Simulation summary

SnCuIn (I4/mmm, No. 139), with the lattice vectors of AgCuSn by PBEsol+D3(BJ) → density of states within about 0.2 eV of the Fermi energy 0.314 states/eV per atom
Al2NP (P3m1, No. 156), (0001) plane strained biaxially by -1% by PBEsol → lattice constant a 3.422 Å, c lattice constant 5.807 Å, density 2.789 g/cc, nearest-neighbor distance averaged over all atoms 2.019 Å, smallest first-neighbour distance of nitrogen 1.899 Å, longest N bond length in the first coordination shell 2.035 Å
Zn6S5Se (P3m1, No. 156) by WC (remark: doubtful: it includes the strain energy of another functional's geometry) → heat of formation -0.80 eV/atom
In3Li5O4 (C2/m) by PBE → mean atomic volume 15.2 Å³ per atom
Al4Co2MoW (Pmm2, No. 25), (001) plane strained biaxially by -1% by vdW-DF-cx (remark: not the ground state) → magnetization M 0.06 μB/atom
GaS, sheet by LDA → average electron effective mass 0.20 mₑ
Zr2CaSrO6 (P4/mmm, No. 123) by r2SCAN → density 4.788 g/cc, nearest-neighbor distance averaged over all atoms 2.230 Å, lattice constant a 4.130 Å, c lattice constant 8.258 Å, average nearest-neighbor distance at the 12-coordinate Ca site 2.904 Å
Sr3SO6 (Cmcm, No. 63), under 2 GPa by LDA → lattice constant a 10.41 Å, lattice constant b 10.98 Å, c lattice constant 5.777 Å, density 3.929 g/cc, nearest-neighbor distance averaged over all atoms 1.862 Å, first-shell ⟨d⟩ at the Sr site 2.349 Å
SnGeSi10 (Cm, No. 8) by LDA (remark: doubtful: it includes the strain energy of another functional's geometry) → heat of formation 0.07 eV/atom
Ge2Ga2O5 (P-3m1, No. 164) by GW (G0W0 from PBEsol) → theoretical smallest valence-to-conduction band gap at the same k-point 1.472 eV
AlGa4PAs4 (R3m, No. 160) by GFN1-xTB (tight binding) → B0 59 GPa
ZnMg4O5 (R-3m, No. 166), (10-10) plane strained biaxially by -1.5% by PBE → lattice constant a 3.028 Å, c lattice constant 36.38 Å, density 4.232 g/cc, nearest-neighbor distance averaged over all atoms 2.103 Å, smallest first-neighbour distance of zinc 2.131 Å, longest Zn bond length in the first coordination shell 2.178 Å
WTaZrC3 (P-3m1, No. 164), P-3m1 chemical order, 33% hetero-pairs by PET-MAD-S 1.6 (machine-learned potential) → modulus of rigidity (Hill average) 153.0 GPa, E_Hill 384.6 GPa, max. Γ phonon freq. (computed cell) 657.8 cm-1, ΔE relative to the P3m1 configuration 6.360 meV per atom
Pt4MoTaSi6 (Pm, No. 6), uniaxially strained by +1.6% along [001] by LDA → density of states within about 0.4 eV of the Fermi energy 0.247 states/eV per atom
2H-MoTe2 (P63/mmc), +4.5% biaxial strain in the (0001) plane, other dimensions held by rev-vdW-DF2 → nearest-neighbor distance averaged over all atoms 2.767 Å, smallest first-neighbour distance of molybdenum 2.767 Å, longest Mo bond length in the first coordination shell 2.767 Å
CdS (P6_3mc, No. 186), with the lattice vectors of CdSe by r2SCAN (remark: without LO-TO splitting) → highest phonon wavenumber at q = 0 (without LO–TO splitting) 246 cm-1 [measured: CdS (F-43m): highest zone-centre phonon 246 cm⁻¹ (film, 4.1 nm, 100 K, in situ resonant Raman)]
AlW (P-6m2, No. 187) by PET-OMat-S (machine-learned potential) → mean atomic volume 15.7 Å³ per atom
NiMoSi4 (R-3m, No. 166) by MACE-MPA-0 (machine-learned potential) (remark: doubtful: it relaxed to a cell whose proportions differ from the given one's by over 8%; without LO-TO splitting) → highest phonon wavenumber at q = 0 (without LO–TO splitting) 368 cm-1
Ti2CdNiO6 (R3, No. 146) by PBEsol → magnetization M 0.20 μB/atom
HgCd6PbSe8 (Pm, No. 6), (001) plane strained biaxially by +0.5% by HSE06@PBE → theoretical smallest valence-to-conduction band gap at the same k-point 1.526 eV
Al4YPr (F-43m, No. 216), (001) plane strained biaxially by +1% by PBE (remark: doubtful) → total energy per atom referenced to zero strain 2.092 meV per atom
Al3InO6 (R3, No. 146) by PBEsol → mh* (harmonic average over directions) 2.101 mₑ
MgSiO3 (R32, No. 155), uniaxially strained by +1.2% along [1-100] by PBE → total energy per atom referenced to zero strain 1.020 meV per atom, σ (uniaxial, tension positive) 3.296 GPa
1T-SnS2, under +0.75% shear between [11-20] and [0001] by GW (G0W0 from PBE) (remark: doubtful: the k-points may have missed a band edge, or a crossing of bands) → theoretical VBM–CBM gap 1.99 eV [measured: unstrained SnS2 (hexagonal, P-3m1): band gap 2.3 eV]